ordered Hf0.75Zr0.25C (Pm-3m, cubic)
functional: PET-OMAD-S (machine-learned potential)
volume: 12.4 Å³/atom

rock-salt lanthanum monoselenide
functional: LDA
volume: 26.9 Å³/atom
experiment: volume 27.65 Å³/atom (diffraction)

KSnAs (P63mc)
functional: PET-OMAD-S+D3(BJ) (machine-learned potential)
lowest optical phonon at the zone centre (negative if imaginary): 42.90 cm⁻¹
mean lattice thermal conductivity at 300 K: 2.562 W/(m K)
lattice thermal conductivity across the c axis at 300 K: 2.835 W/(m K)
lattice thermal conductivity along the c axis at 300 K: 2.015 W/(m K)
mean lattice thermal conductivity at 300 K with a single isotope of each element: 2.592 W/(m K)

lithium calcium germanate (I-42m, tetragonal), +3% isotropic strain within the (001) plane
functional: GGA-PBEsol
transverse speed of sound in a polycrystal: 3.694 km/s
elastic Debye temperature: 549.0 K

RuO2 (P42/mnm), +2.25% uniaxial strain along [110]
functional: GFN1-xTB (tight binding)
volume: 10.7 Å³/atom
experiment: unstrained RuO2 (P42/mnm): volume 10.45 Å³/atom (diffraction)

Sc3ZrN4 (Pm-3m, cubic)
functional: MS2
remark: doubtful: it includes the strain energy of another functional's geometry
energy of mixing from ZrN and ScN in the Fm-3m structure: -40.51 meV/atom

Al4OsNi3 (Im-3m, cubic)
functional: PET-OMAD-S (machine-learned potential)
bulk modulus: 178 GPa

zinc-blende indium phosphide (F-43m, cubic)
functional: GW (G0W0@LDA)
calculated band gap: 1.24 eV
experiment: band gap 1.42 eV (zincblende, 0 K)

TaW2 (I4/mmm), on the lattice of TaNi2
functional: r²SCAN
density of states within about 0.2 eV of the Fermi level: 0.442 states/eV per atom
mean Fermi velocity: 8.754 10⁵ m/s

ordered In0.5Ga0.5N (P3m1, trigonal)
functional: PET-OMat-S (machine-learned potential)
formation energy: -0.17 eV/atom

alpha-germanium, +1.5% isotropic strain within the (001) plane
functional: GFN1-xTB (tight binding)
density of states within about 0.2 eV of the Fermi level: 0.029 states/eV per atom
energy relative to the unstrained cell: 3.460 meV/atom
mean in-plane stress, positive in tension: 1.459 GPa

α-Zr2N2S, +2% biaxial strain in (0001), no Poisson relaxation
functional: GGA-PBE
hole mass (harmonic mean over directions): 0.439 m_e
energy relative to the unstrained cell: 13.91 meV/atom
mean in-plane stress, positive in tension: 7.217 GPa

rhombohedral bismuth, pressurized to 4 GPa
functional: r²SCAN
remark: doubtful
density of states within about 0.2 eV of the Fermi level: 0.043 states/eV per atom

TiAlC2 (R-3m, rhombohedral)
functional: r²SCAN
phonon-limited resistivity at 300 K: 14.4 μΩ cm

bcc molybdenum
functional: WC
density of states within about 0.4 eV of the Fermi level: 0.650 states/eV per atom

TiTaW2 (P4mm)
functional: optB88-vdW
formation energy: -0.03 eV/atom

hcp Ag (P63/mmc), +1% biaxial strain in the (0001) plane
functional: GFN1-xTB (tight binding)
volume: 19.1 Å³/atom
experiment: unstrained Ag (P63/mmc): volume 17.81 Å³/atom (diffraction)

ilmenite-type magnesium metasilicate, pressurized to 9 GPa
functional: GGA-PBEsol
shear modulus (Hill average): 140.1 GPa
Young's modulus (Hill average): 352.3 GPa
elastic constant C11: 489.1 GPa
elastic constant C12: 176.5 GPa
elastic constant C13: 115.9 GPa
experiment: MgSiO3 (R-3) at ambient pressure: C13 78 GPa (single crystal, Brillouin spectroscopy at room conditions); MgSiO3 (ilmenite structure, R-3) at ambient pressure: C11 472 GPa (298 K), C12 168 GPa (298 K); MgSiO3 (ilmenite, R-3) at ambient pressure: shear modulus 132 GPa (298 K, Voigt-Reuss-Hill average); MgSiO3 (phase not stated) at ambient pressure: Young's modulus 90 GPa (ceramic)

AlB2-type hafnium diboride, shear strain of +3% between the [1-100] and [11-20] directions
functional: PBE+SOC
density of states within about 0.2 eV of the Fermi level: 0.098 states/eV per atom

AlAu2Li (Fm-3m, cubic)
functional: PET-OMAD-S (machine-learned potential)
bulk modulus: 103 GPa

RhAg3 (P-6m2, hexagonal)
functional: GGA-PBE
remark: doubtful: it includes the strain energy of another functional's geometry
formation energy: 0.16 eV/atom

Ca2PI (R-3m)
functional: PET-OMat-S (machine-learned potential)
mean lattice thermal conductivity at 300 K: 2.333 W/(m K)
lattice thermal conductivity across the c axis at 300 K: 2.746 W/(m K)
lattice thermal conductivity along the c axis at 300 K: 1.505 W/(m K)
mean lattice thermal conductivity at 300 K with a single isotope of each element: 2.343 W/(m K)

ordered Sc0.5In0.5N (P-4m2, tetragonal)
functional: GGA-PBE
remark: without LO-TO splitting
highest zone-center phonon frequency: 572 cm-1

oldhamite (calcium sulfide)
functional: GGA-PBE
volume: 23.3 Å³/atom
experiment: volume 23.03 Å³/atom (diffraction)

cubic diamond (carbon), -1.6% isotropic strain within the (001) plane
functional: GFN1-xTB (tight binding)
volume: 5.4 Å³/atom
experiment: unstrained C (Fd-3m): volume 5.67 Å³/atom (diffraction)

rock-salt rubidium fluoride
functional: GGA-PBE
mean electron effective mass: 0.48 m_e

cubic aluminum arsenide, -2.4% isotropic strain within the (110) plane
functional: GFN1-xTB (tight binding)
energy relative to the unstrained cell: 9.171 meV/atom
mean in-plane stress, positive in tension: -2.792 GPa

rock-salt YSe (Fm-3m)
functional: r²SCAN
density of states within about 0.2 eV of the Fermi level: 0.495 states/eV per atom
mean Fermi velocity: 8.569 10⁵ m/s
Drude plasma energy (mean over directions): 6.448 eV
resistivity times mean free path, ρλ (mean over directions): 10.76 10⁻¹⁶ Ω m²

antifluorite Na2Se (Fm-3m)
functional: PBEsol+SOC
mean electron effective mass: 0.22 m_e

Al2CuCo (Fm-3m, cubic)
functional: r²SCAN
lowest optical phonon at the zone centre (negative if imaginary): 165.4 cm⁻¹
electron-phonon coupling constant λ: 0.355
electrons' mean free path at 300 K: 10.88 nm

zinc-blende aluminum phosphide
functional: GGA-PBEsol
hole mass (harmonic mean over directions): 0.343 m_e

CuAgIrAl (P3m1, trigonal), using the RuIrAgCu cell parameters
functional: GGA-PBEsol
phonon-limited resistivity at 300 K: 12.9 μΩ cm